DFT results

compound	symmetry	system	method	remark	theoretical energy gap [eV]	experiment
Au$_{2}$Ga$_{2}$S$_{3}$Te	C2	-	DD-RSH-CAM	-	1.76	-
Hf$_{2}$RuPdAs$_{2}$	I$\bar{4}$2d	-	HSE06 hybrid DFT	doubtful: two programs disagree under PBEsol	0.94	-
InGaAlTe4	P-421m	P-4 order with 33% unlike pairs	HSEsol	-	0.00	-
Ru$_{5}$Ni$_{2}$Sn$_{4}$	P3m1	-	r2SCAN meta-GGA	-	0.00	-
MnSnS$_{3}$	P2$_{1}$/m	spins alternating (010) planes	r2SCAN-L	-	0.00	-
hexagonal diamond Si	P63/mmc	-3.6% biaxial strain in the (11-20) plane	MN15-L	-	0.00	unstrained Si (4-layer polytype, P63/mmc): band gap = 1.2 eV (optical transmission)
Li$_{2}$Al$_{2}$SeS$_{3}$	Amm2	P1 order with 50% unlike pairs	SG4	-	0.77	-
HgCd$_{3}$Se$_{2}$Te$_{2}$	R3m	-3% biaxial strain in the (10-10) plane	r2SCANh	-	0.65	-
Ga$_{5}$Sb$_{3}$As$_{2}$	C2	-	DFT-LDA	-	0.20	-
BaTiAs2O8	P-3	+4.5% biaxial strain in the (0001) plane	HSE06 hybrid DFT	-	4.22	-
CuHg$_{2}$AlTe$_{4}$	Pmn2$_{1}$	-	PBEsol0	-	1.51	-
arsenic monosulfide (AsS)	C2/c	-	DSH	-	3.09	AsS (realgar, P21/c): band gap = 2.5 eV
Pt$_{5}$NiGe$_{3}$	Amm2	at 6 GPa	r2SCAN meta-GGA	-	0.00	-
C8H4N2Se2	P21/c	at 1.5 GPa	mBEEF	-	3.02	-
Ge2Ga2S5	P-3m1	-1.2% biaxial strain in the (0001) plane	TASK	-	0.00	-
MgNiO$_{2}$	Pmmm	-	HLE16	-	1.17	-
CdTeMoO$_{6}$	P2$_{1}$2$_{1}$2	-	HSE06 hybrid DFT	-	4.32	CdTeMoO6 (tetragonal, P-421m): band gap = 3.59 eV
KInMo$_{2}$O$_{8}$	P$\bar{3}$m1	-	MS2	-	4.52	-
double perovskite barium calcium tungstate	Fm$\bar{3}$m	-	HSE06 hybrid DFT	-	3.87	Ba2CaWO6 (I4/m): optical gap = 3.6 eV (at room temperature, from the onset of optical absorption)
C$_{4}$H$_{10}$Se	P1	+1.5% biaxial strain in the (010) plane, other dimensions held	HSE06+D3	-	4.85	-
COTe	R3m	-	DD-RSH-CAM	-	5.09	-
In$_{2}$HfBr$_{2}$I$_{4}$	C2/m	-	HSE06 hybrid DFT	-	2.80	-
Zr$_{2}$P$_{2}$Te	Immm	-	HSE06 hybrid DFT	-	0.00	-
LaAg2O4	I41/a	on the lattice of LaCu2O4	GAM	-	0.00	-
MgLa$_{2}$SiSe$_{6}$	R$\bar{3}$	-	vdW-DF3-opt1	-	0.61	-
Sn$_{2}$MoSe$_{2}$Te$_{4}$	P3m1	-	HSE06 hybrid DFT	-	0.00	-
CuPt-ordered InGaP$_{2}$	R3m	R3m order with 50% unlike pairs	HSE06 hybrid DFT	-	1.53	Ga0.5In0.5P (CuPt-ordered, R3m): band gap = 1.85 eV (298 K, ordered alloy, smallest gap observed)
orthorhombic zinc silicon nitride	-	+3.6% shear strain between [100] and [010]	HSE06 hybrid DFT	-	4.81	-
Cr$_{3}$Co	Pm$\bar{3}$n	on the lattice of Cr3Pd	r2SCAN meta-GGA	-	0.00	-
Ta2NbC3	Cmmm	-	DFT (PBEsol)	-	0.00	-
Co$_{2}$Ti$_{3}$Al$_{3}$	Pmmm	on the lattice of Co2Cu3Al3	DFT (PBEsol)	-	0.00	-
Ba2LaNbO6	C2/m	+3% uniaxial strain along [010]	HSE06 hybrid DFT	-	4.59	-